Simulation summary

Within PET-MAD-S 1.6 (machine-learned potential), ordered PtIn$_{1.5}$Al$_{0.5}$ in #65 (-3% biaxial strain in the (001) plane) is found to have a volume of 20.2 Å³/atom.

Within GGA-PBEsol, InGaAlSb$_3$ in #156 is found to have a volume of 30.8 Å³/atom.

Within PET-OMat-S (machine-learned potential), Au2Co7Sn3 in P3m1 is found to have a volume of 14.8 Å³/atom.

Within LDA, orthorhombic SrCuO$_2$ is found to have a volume of 13.6 Å³/atom.

CuZnO2 in P3m1 was studied in GGA-PBEsol, where its volume equals 11.4 Å³/atom.

Within PET-MAD-S 1.6 (machine-learned potential), Pb2ZrTiO6 in I4mm (-1.6% biaxial strain in the (001) plane) is found to have a volume of 13.6 Å³/atom.

ScAg$_4$ in #87 (at 8 GPa) was studied in GGA-PBEsol, where its volume equals 16.2 Å³/atom. In experiments on ScAg4 (I4/m) at ambient pressure, the volume is 17.58 Å³/atom (diffraction).

Within GGA-PBEsol, SiWO$_5$ in #6 (+1% biaxial strain in the (001) plane) is found to have a volume of 13.8 Å³/atom.